We ran SevenNet-0 (machine-learned potential) on cubic TaC and found that its volume is 11.3 Å3/atom. Experimentally, it has a volume of 11.04 Å³/atom (diffraction).

We ran rMS-RPBEl on Sr2Cu [I4/mmm] (remark: doubtful) and found that its mean density of states in a window of roughly ±0.2 eV centred on E_F is 0.979 states/eV per atom and its mean Fermi speed is 3.954 10⁵ m/s.

When LuZrGe4 [Pm, monoclinic] is calculated with DFT-PBEsol (remark: doubtful: it relaxed to a cell whose proportions differ from the given one's by over 8%), the volume is 18.4 Å3/atom.

We ran PET-OMat-S (machine-learned potential) on zinc-blende CdTe and found that its directionally averaged lattice thermal conductivity κ_L at 300 K is 5.876 W/(m K) and its lattice thermal conductivity (κ_xx + κ_yy + κ_zz)/3 at 300 K with one isotope per element is 5.983 W/(m K). In experiments on it, the thermal conductivity is 6.3 W/(m K) (cubic, 300 K).

When Sn2GeSi9 [P3m1, trigonal] ([0001] axis strained uniaxially by +2.4%) is calculated with DFT-r2SCAN, the frequency of the lowest Γ-point optical mode (negative values denote imaginary frequencies) is 42.58 cm-1.

We ran DFT-HSE06 on Ca2TaO3 [C2/m, monoclinic] (constrained to the Ca2VO3 lattice) (remark: doubtful: a missing or small moment may come from starting with too little spin, or none) and found that its theoretical band-gap energy is 0.00 eV.

We ran DFT-HSE06 on RuAs4 [P-1, triclinic] and found that its ΔE_f is -0.35 eV atom⁻¹.

We ran r2SCAN+D3(BJ) on Ir2Bi2SeS [P21, monoclinic] and found that its volume is 20.2 Å3/atom.

We ran M06-2X on PdSe2Br6 [P-1, triclinic] and found that its theoretical band-gap energy is 4.83 eV.

We ran DFT-PBEsol on KMgAgTe2 [I-4m2, tetragonal] and found that its compression modulus is 24 GPa.

When Hf2VSSe5 [P3m1] is calculated with EV93, the mean density of states in a window of roughly ±0.2 eV centred on E_F is 0.249 states/eV per atom, the spin polarization ratio near the Fermi energy is 77.87 % and the maximum local spin moment is 1.353 Bohr magnetons.

We ran DFT-PBEsol on SrSnSeO6 [P312, trigonal] (remark: without LO-TO splitting) and found that its top zone-centre optical mode is 659 cm-1.

When LaRh2Pt3 [Cmmm, orthorhombic] is calculated with vdW-DF2, the mean density of states in a window of roughly ±0.2 eV centred on E_F is 0.874 states/eV per atom.

We ran WC on Co4HfNbSi4 [Cmmm, orthorhombic] ([100] axis strained uniaxially by +2.4%) and found that its mean density of states in a window of roughly ±0.2 eV centred on E_F is 0.533 states/eV per atom.

We ran DFT-HSE06 on VB2 [R-3m, rhombohedral] (constrained to the WB2 lattice) (remark: without LO-TO splitting) and found that its top zone-centre optical mode is 890 cm-1.

When Cu2SnSiO6 [Pmm2, orthorhombic] (constrained to the Cu2SnGeO6 lattice) is calculated with HSEsol, the maximum local spin moment is 0.765 Bohr magnetons.

When LiNCO [Cmcm] is calculated with DFT-PBEsol, the volume is 10.7 Å3/atom.

When NbMo5 [Cmmm] is calculated with DFT-PBEsol (remark: without LO-TO splitting), the top zone-centre optical mode is 274 cm-1.

When Cd3SSeTe [Imm2, orthorhombic] is calculated with MVS, the theoretical band-gap energy is 1.75 eV.

We ran SevenNet-l3i5 (machine-learned potential) on WV2 [Fd-3m] and found that its compression modulus is 215 GPa.

We ran DFT-PBEsol on Al7P2As3Sb2 [R3m] and found that its ΔE_f is -0.34 eV atom⁻¹.

We ran PET-OMat-S (machine-learned potential) on Mg3VO4 [P2/c, monoclinic] (-3.6% (100) biaxial strain, out-of-plane dimension fixed) (remark: without LO-TO splitting) and found that its top zone-centre optical mode is 610 cm-1.

We ran DFT-HSE06 on SrScSb [I4/mmm] and found that its ΔE_f is -0.91 eV atom⁻¹.

We ran DFT-HSE06 on Y2Si3 [Imm2] and found that its ΔE_f is -0.68 eV atom⁻¹.

We ran DFT-PBEsol on Zr2Ti3Ir [R-3m, rhombohedral] and found that its resistivity ρ at 300 K is 46.1 μΩ cm.

When CsLaSTe [R3m, rhombohedral] is calculated with DFT-HSE06, the theoretical band-gap energy is 2.33 eV.

When Rb2AuCuSe2 [C2/m, monoclinic] ([001] axis strained uniaxially by -1%) is calculated with r2SCAN+D3(BJ)-ATM+SOC, the volume is 33.2 Å3/atom.

We ran DFT-r2SCAN on MgZnPoTe [Cc] and found that its volume is 32.6 Å3/atom.

When MgZn4Se5 [I-4m2, tetragonal] is calculated with DFT-r2SCAN, the theoretical minimum vertical band gap is 2.079 eV.

We ran PET-MAD-S 1.6 (machine-learned potential) on SrMgSF2 [P4mm, tetragonal] and found that its compression modulus is 62 GPa.

We ran DFT (LDA) on Ti2CSi [Pmc21, orthorhombic] and found that its ΔE_f is -0.57 eV atom⁻¹.

We ran rMS-RPBEl on YScPt [P4/nmm, tetragonal] and found that its ΔE_f is -0.90 eV atom⁻¹.